SrZrO3 (Pnma) was studied in DFT-PBE, where its lattice constant a equals 5.882 angstrom, its lattice parameter b equals 8.264 angstrom, its lattice parameter c equals 5.830 angstrom, its crystallographic density Dx equals 5.317 g/cm3, its mean nearest-neighbor separation equals 2.199 angstrom and its average bond length from Sr to its 8 closest atoms equals 2.731 angstrom. Experiment gives SrZrO3 (Pnma) a = 4.101 Å (perovskite, on the paper's own axes) and a density of 5.45 g/cm³.
Within AM05, zinc-blende CdTe (F-43m) is found to have an average volume per atom of 34.7 A^3/atom. In experiments on CdTe (F-43m), the volume is 34.01 Å³/atom (diffraction).
Within PBEsol+D3(BJ), beta-GaAlO₃ is found to have a calculated width of the largest electronic gap close to EF of 2.812 eV and a calculated energy separation between the highest filled and lowest empty states of 2.812 eV. Experiment gives GaAlO3 (alloy, R-3c) a band gap of 6.45 eV (film, XPS energy-loss onset).
An In substitutional on Mo (In_Mo) (next to 4 S and 2 Se) in a sheet of ordered MoSe₀.₅S₁.₅ (dopant: In, 25%) was studied in PBE+rVV10L, where its net spin magnetisation per cell equals 0.991 μB and its largest local spin magnetic moment μ_spin equals 0.173 μB.
Within PET-MAD-S 1.6 (machine-learned potential), a sheet of InSbTe3 (R3m) (1 layer) (remark: doubtful: it includes the strain energy of another functional's geometry) is found to have an enthalpy of formation of -0.25 eV per atom.
A neutral missing In atom (v_In) in Al1 In1 O3 (R32) (40-atom supercell, referenced to the pure elements) was studied in DFT-PBE, where its formation enthalpy equals 6.73 eV.
A (0001) slab of beta-silicon nitride (film thickness 7.3 Å) was studied in PBEsol+D3(BJ) (remark: doubtful: it includes the strain energy of another functional's geometry), where its surface energy per unit area equals 3.24 J/m^2. Experimentally, Si3N4 (phase not stated) has a mean surface energy of 1.8 J/m² (powder, clean, not oxidised).
Within MACE-MPA-0 (machine-learned potential), MgCdZnO3 (P3m1) is found to have an average volume per atom of 13.8 A^3/atom.
Within DFT (LDA), a sheet of Sb2SSeTe (R3m) (1 layer) (remark: doubtful) is found to have an E_vac − E_CBM of 4.66 eV.
The (010) surface of CaAg (Cmcm) (22.8 Å film) was studied in DFT-r2SCAN, where its work function equals 2.73 eV.
A nanosheet of ordered TiS₁.₅Se₀.₅ (Cm) (3-layer stack) was studied in DFT-r2SCAN (remark: doubtful), where its ionization energy equals 6.03 eV.
An Au substitutional on Pd (Au_Pd) in kotulskite (palladium monotelluride) (1-in-16 replacement) was studied in DFT-r2SCAN, where its lattice constant a equals 4.201 angstrom, its lattice parameter c equals 5.742 angstrom, its average nearest-neighbor distance at the 8-coordinate dopant site equals 2.885 angstrom and its relative change in volume per atom equals 0.902 %.
Al1 Cu6 Ti1 (Pmm2) was studied in DFT-r2SCAN, where its mean density of states in a window of roughly ±0.4 eV centred on EF equals 0.430 states/eV per atom.
Within DFT (LDA), Co9Pd5 (P3m1) is found to have a mean density of states in a window of roughly ±0.4 eV centred on EF of 1.083 states/eV per atom, a DOS spin polarization near EF of -53.03 % and a largest local spin magnetic moment μ_spin of 1.819 μB.
Within DFT-r2SCAN, a neutral W-on-Si antisite (W_Si) (site 3 of 4) in ordered W₀.₇₅Mo₀.₂₅Si₂ (P2/m) (supercell of 24 atoms) is found to have a mean density of states in a window of roughly ±0.4 eV centred on EF of 0.311 states/eV per atom.
Within DFT-PBEsol, neutral interstitial Ga (Gaᵢ) in niobium gallium carbide MAX phase (P6₃/mmc) (32-atom supercell, referenced to the pure elements) (remark: doubtful) is found to have a formation enthalpy of 1.21 eV.
Within r2SCAN+D3(BJ), a Te substitutional on Se (Te_Se) (site 1 of 6) in Nb1 S2 Se6 W3 (P3m1) (1-in-18 replacement) is found to have a ΔE_sub of 0.89 eV.
Within DFT (LDA), a Mg substitutional on Y (Mg_Y) in In2 N4 Sc1 Y1 (Pmmm) (1-in-4 replacement) (remark: doubtful: it includes the strain energy of another functional's geometry) is found to have a ΔE_sub of 2.88 eV.
ordered Mg₀.₅Cd₀.₅O (P4/mmm) was studied in PBE+D4, where its calculated band gap Eg equals 0.38 eV.
Within DFT-r2SCAN, GaAlAs2 (Cm) is found to have an average volume per atom of 22.8 A^3/atom.
Hf1 O6 Pb1 Sr1 Ti1 (I4̄) was studied in DFT-HSE06, where its calculated band gap Eg equals 3.81 eV.
A (1 1 0) slab of 3C-silicon carbide (H-terminated 4.6 Å slab) was studied in SCAN, where its ionization energy equals 5.43 eV.
A nanosheet of ordered Zr₀.₅Ti₀.₅S₃ was studied in DFT (LDA), where its reciprocal of the direction-averaged inverse hole effective mass equals 0.464 m₀ and its average in-plane Young's modulus of the sheet equals 93.93 N/m.
β-germanium nitride (P6₃/m) was studied in PBE0, where its calculated width of the largest electronic gap close to EF equals 4.479 eV and its calculated energy separation between the highest filled and lowest empty states equals 4.479 eV.
A P substitutional on C (P_C) in C1 N1 Ti2 (R3̄m) (1-in-7 replacement) was studied in DFT (LDA), where its mean density of states in a window of roughly ±0.4 eV centred on EF equals 0.336 states/eV per atom.
Within DFT-PBEsol, a neutral Sb vacancy (site 1 of 3) in a sheet of BiSb3Se4Te2 (20-atom cell, from the pure elements) is found to have a formation enthalpy of 2.51 eV.
A neutral H interstitial defect (Hᵢ) in O6 Pt3 Zn1 (Cmmm) (30-atom supercell, referenced to the pure elements) was studied in SevenNet-l3i5 (machine-learned potential), where its formation enthalpy equals 0.83 eV.
Within DFT-HSE06, a nanosheet of As1 Cr2 P1 S8 is found to have a net magnetic moment μ of 0.50 μB/atom.
Within rev-vdW-DF2, Pt1 S2 Se2 Sn1 (P2/m) is found to have an enthalpy of formation of -0.46 eV per atom.
Within DFT (LDA), Mo2 Nb1 S8 Ti1 (P3m1) is found to have a mean density of states in a window of roughly ±0.4 eV centred on EF of 0.307 states/eV per atom.
A (0 1 0) slab of Si6 V1 W2 (Immm) (film thickness 7.8 Å) was studied in DFT-r2SCAN (remark: doubtful: it includes the strain energy of another functional's geometry), where its surface energy per unit area equals 2.52 J/m^2.
A (101̄0) slab of C2 Ga1 Nb1 (P6₃mc) (film thickness 8.9 Å) was studied in PET-OMat-S+D3(BJ) (machine-learned potential), where its surface energy per unit area equals 1.77 J/m^2.